Simulation summary

DFT (PBEsol) predicts that Ca2Mg2Au4AlGa in C222 (-3% biaxial strain in the (010) plane) (remark: doubtful) has a N(E) within ~0.2 eV of EF of 0.418 states/eV per atom.
HISS gives rhombohedral In7 P5 Sb2 in R3m a calculated E_gap of 0.4 eV.
hybrid DFT (HSE06) predicts that Ba2GdSbO6 in Fm-3m has a lowest optical phonon frequency at Γ (imaginary shown as negative) of -70.05 cm-1.
BKS (force field) gives moganite (silicon dioxide) in C2/c (+3% isotropic strain within the (100) plane) (remark: doubtful) a volume of 13 A^3/atom. When unstrained SiO2 (C2/c) is measured, the volume is 12.67 Å³/atom (298 K, diffraction).
DFT (r2SCAN) gives AuCu2Zn in P4/mmm a calculated E_gap of 0.0 eV.
optPBE-vdW predicts that tetragonal Fe2 Mn1 Rh1 in I4/mmm has a calculated E_gap of 0.0 eV.
BEEF-vdW predicts that tetragonal Pd3 V2 in I4/mmm has a N(E) within ~0.2 eV of EF of 1.108 states/eV per atom, a G_VRH of 74.83 GPa, a Young's modulus (Voigt–Reuss–Hill average) of 195.9 GPa, an elastic constant C11 of 318.5 GPa, an elastic constant C12 of 63.23 GPa and an elastic constant C13 of 130.3 GPa.
PET-OMAD-S (machine-learned potential) predicts that trigonal ordered MgSe0.5Te0.5 in P3m1 (P = 4.5 GPa) has a volume of 27 A^3/atom.
PET-OMat-S+D3(BJ) (machine-learned potential) predicts that BiInS3 in Cmc21 has a volume of 26 A^3/atom.
DFT (r2SCAN) predicts that orthorhombic Al3 Ga2 In1 Sb6 in Pmm2 has a calculated density of 4.892 g/cm³, an average distance from each atom to its closest neighbor of 2.678 Å, a cell parameter a of 4.402 Å, a cell length b of 13.21 Å, a c lattice constant of 6.222 Å and a mean distance d_avg of the 4 nearest atoms from the Sb site of 2.696 Å.
MACE-MPA-0 (machine-learned potential) gives rhombohedral ordered Cd0.4Hg0.6Se in R3m a volume of 31 A^3/atom.
DFT (PBEsol) predicts that rhombohedral Ag1 Cs3 K2 Sb2 in R-3m (-4.5% equibiaxial strain in (0001), other strain components zero) has a lowest optical phonon frequency at Γ (imaginary shown as negative) of 43.13 cm-1.
DFT-LDA predicts that rhombohedral Mo1 Pd3 in R-3m (applied [1-100]–[11-20] shear of +4.5%) has a calculated E_gap of 0.0 eV.
PBEsol+DMFT predicts that rhombohedral Mo1 P3 Ta1 W1 in R3 has a largest local d moment surviving at long times in the paramagnet of 0.110 μB, an instantaneous d-shell moment (maximum over sites) of 1.733 μB and a QP mass enhancement of 1.043.
DFT-LDA predicts that cubic As1 Pd1 Y1 in F-43m has an elastic constant C44 of 50.28 GPa, a ν_VRH of 0.330, an isotropic aggregate VP of 4.835 km s⁻¹, a transverse wave speed cT in a polycrystalline solid of 2.435 km s⁻¹ and a Debye temperature (elastic) of 297.6 K.
DFT (r2SCAN) gives rhombohedral As1 B2 Sb1 in R3m a volume of 16 A^3/atom.
HSE12s predicts that Mo6RuAl in Pm-3 has a calculated E_gap of 0.0 eV.
DFT (PBEsol) predicts that hexagonal In1 Sn2 Ti6 in P-62m has an electrical resistivity at 300 K of 71 uOhm cm.
DFT (PBEsol) predicts that orthorhombic Fe1 Ga1 In1 Mn1 in Pmmm (-2% isotropic strain within the (010) plane) (remark: without LO-TO splitting) has a top zone-centre optical mode of 255 cm-1.
DFT (PBEsol) gives gahnite (zinc aluminate) (-2% isotropic strain within the (110) plane) a total energy per atom referenced to zero strain of 9.690 meV/atom and an average in-plane stress (tensile positive) of -8.312 GPa.
DFT (PBEsol) predicts that tetragonal Ba1 Cu1 Ge2 Si1 in I4mm has an electrical resistivity at 300 K of 12 uOhm cm.
WC predicts that cubic Al1 Au1 Zr1 in F-43m has a reciprocal of the direction-averaged inverse hole effective mass of 0.247 m0, a G_VRH of 57.40 GPa, a Young's modulus (Voigt–Reuss–Hill average) of 149.9 GPa, an elastic constant C11 of 191.3 GPa and an elastic constant C12 of 96.88 GPa.
hybrid DFT (HSE06) gives cubic Ga2 Ir1 Ru1 in Fm-3m (remark: doubtful) an average electron speed at the Fermi level of 11.85 10⁵ m/s.
PET-OMat-S (machine-learned potential) predicts that monoclinic ordered Mg0.2Cd0.8Te0.6S0.4 in Cm has a bulk modulus B of 40 GPa.
DFT (PBEsol) gives hexagonal B1 C1 K1 in P-6m2 a calculated density of 3.038 g/cm³, an average distance from each atom to its closest neighbor of 2.043 Å, a cell parameter a of 2.845 Å, a c lattice constant of 4.828 Å and a mean distance d_avg of the 18 nearest atoms from the K site of 2.895 Å.
AM05 gives hexagonal Nb3 Ta4 in P6/mmm (-1.2% isotropic strain within the (0001) plane) (remark: doubtful) a total energy per atom referenced to zero strain of 5.282 meV/atom.
DFT (r2SCAN) predicts that monoclinic Cl1 N3 Sn1 in P2_1/m has a heat of formation of 0.0 eV/atom.
DFT-LDA predicts that LaHf3 in Cmmm has a N(E) within ~0.2 eV of EF of 1.309 states/eV per atom and an average electron speed at the Fermi level of 3.700 10⁵ m/s.
DFT-LDA gives Sn2C3 in I-4m2 (remark: doubtful: it includes the strain energy of another functional's geometry) a heat of formation of 1.3 eV/atom.
DFT (r2SCAN) gives L12 FePt3 in Pm-3m (+1.6% equibiaxial strain in (001), other strain components zero) (remark: not the ground state; without LO-TO splitting) a top zone-centre optical mode of 173 cm-1.
r2SCAN+SOC predicts that tetragonal ordered Sn0.75Si0.25O2 in P-4m2 (P = 2.5 GPa) has a volume of 12 A^3/atom.
HSE06+D3(BJ) predicts that orthorhombic At3 Br1 Hf4 N4 in Fmm2 (remark: doubtful) has a reciprocal of the direction-averaged inverse hole effective mass of 0.409 m0.